{"formula": "monoclinic Ga3Te2Se", "sg": "Cm", "xc": "rev-vdW-DF2", "volumetric mass density [g/cm3]": 5.20, "energy above the convex hull of competing phases [meV atom⁻¹]": 10}
{"formula": "Si4N5", "sg": "R-3", "xc": "r2SCAN meta-GGA", "weighted surface energy γ̄ (Wulff shape) [J m⁻²]": 1.67, "area fraction of the dominant facet family in the Wulff shape [%]": 73, "particle flatness (Wulff model)": 1, "Wulff shape elongation": 1.92, "equilibrium morphology sphericity": 0.87, "formation energy ΔEf for a 5 nm crystallite [eV per atom]": -0.976}
{"formula": "rock-salt calcium telluride", "xc": "r2SCAN+rVV10", "calculated energy gap [eV]": 1.88, "lab value": "optical gap = 4.1 eV"}
{"formula": "orthorhombic TaNi", "sg": "Cmcm", "xc": "r2SCAN meta-GGA", "volume per atom [Å³ per atom]": 14.3}